Computed values

Mg2SnGeN4 [Pmn21], Si substituting for Sn, 1 in 4 / HSE06 / calculated largest energy gap near the Fermi level 3.039 eV / calculated energy of the lowest unoccupied state relative to the highest occupied state 3.039 eV
yttrium scandium indium nitride Y3Sc2InN6 [P-3m1, #164], neutral antisite yttrium on the scandium sublattice, cell size N_atoms = 36 / SOGGA / calculated largest energy gap near the Fermi level 0.363 eV / calculated energy of the lowest unoccupied state relative to the highest occupied state 0.363 eV
magnesium cobalt fluoride MgCoF5 [C2/c, #15] / r²SCAN+rVV10 (remark: not the ground state) / calculated largest energy gap near the Fermi level 1.284 eV / calculated energy of the lowest unoccupied state relative to the highest occupied state 1.284 eV
magnesium gallium aluminum oxide MgGaAlO4 [Cm, #8], neutral oxygen vacancy (site 3 of 6), cell size N_atoms = 28 / DD-RSH-CAM / calculated largest energy gap near the Fermi level 4.875 eV / calculated energy of the lowest unoccupied state relative to the highest occupied state 4.875 eV
strontium disulfide (SrS2) [C2/c, #15], neutral strontium vacancy, cell size N_atoms = 24 / HSE06 (remark: doubtful: the moment doesn't fit the electron count, so bands are partly filled on this k-mesh) / calculated largest energy gap near the Fermi level 1.776 eV / calculated energy of the lowest unoccupied state relative to the highest occupied state 0.000 eV / total spin magnetic moment of the cell 1.252 μ_B / maximum site-projected spin moment 0.151 μ_B; vs measured: SrS2 (C2/c): band gap = 2.47 eV (nanostructure, diffuse reflectance)
Ge7Si3 [I-4m2, #119] / r2SCAN / calculated largest energy gap near the Fermi level 0.618 eV / calculated energy of the lowest unoccupied state relative to the highest occupied state 0.618 eV
CsK2Br3 [P-3m1] / MVS / calculated largest energy gap near the Fermi level 5.610 eV / calculated energy of the lowest unoccupied state relative to the highest occupied state 5.610 eV
scheelite hafnium germanate, substitutional lithium impurity at the germanium site, on 1 of 8 sublattice sites / r2SCAN / calculated largest energy gap near the Fermi level 4.107 eV / calculated energy of the lowest unoccupied state relative to the highest occupied state 0.000 eV
strontium iridium oxide Sr4IrO6 [R-3c, #167] / MGGAC / calculated largest energy gap near the Fermi level 2.836 eV / calculated energy of the lowest unoccupied state relative to the highest occupied state 0.000 eV
chalcopyrite silver gallium diselenide, substitutional rhodium impurity at the silver site, on 1 of 8 sublattice sites / HSE06 / calculated largest energy gap near the Fermi level 0.824 eV / calculated energy of the lowest unoccupied state relative to the highest occupied state 0.824 eV / total spin magnetic moment of the cell 0.001 μ_B / maximum site-projected spin moment 0.001 μ_B; vs measured: undoped AgGaSe2 (I-42d): band gap = 1.83 eV (polycrystal, 10 K, photoluminescence)
yttrium tantalum niobium oxide Y2TaNbO8 [P1, #1] / LDA / calculated largest energy gap near the Fermi level 3.412 eV / calculated energy of the lowest unoccupied state relative to the highest occupied state 3.412 eV
barium nickel vanadate (BaNi2V2O8) [R-3, #148], substitutional sulfur impurity at the oxygen site (site 2 of 2), on 1 of 32 sublattice sites / DD-r²SCANH / calculated largest energy gap near the Fermi level 3.829 eV / calculated energy of the lowest unoccupied state relative to the highest occupied state 3.829 eV / total spin magnetic moment of the cell 0.000 μ_B / maximum site-projected spin moment 1.746 μ_B
lithium yttrium sulfide LiYS2 [I41/amd, #141] / EV93 / calculated largest energy gap near the Fermi level 2.461 eV / calculated energy of the lowest unoccupied state relative to the highest occupied state 2.461 eV
Ba2CdPoO6 [Fm-3m] / r²SCAN0 (remark: doubtful) / calculated largest energy gap near the Fermi level 2.235 eV
iron disilicide (FeSi2) [Cmce, #64] / HSE06 / calculated largest energy gap near the Fermi level 1.591 eV / calculated energy of the lowest unoccupied state relative to the highest occupied state 1.591 eV; vs measured: band gap = 0.83 eV (β, single crystal, indirect, p-type, extrapolated to 0 K, exciton binding energy of 12.6 meV assumed, optical absorption)
In4Ga3P6As [Imm2, #44], substitutional sulfur impurity at the phosphorus site (site 6 of 6), on 1 of 12 sublattice sites / PBEsol / calculated largest energy gap near the Fermi level 0.554 eV / calculated energy of the lowest unoccupied state relative to the highest occupied state 0.000 eV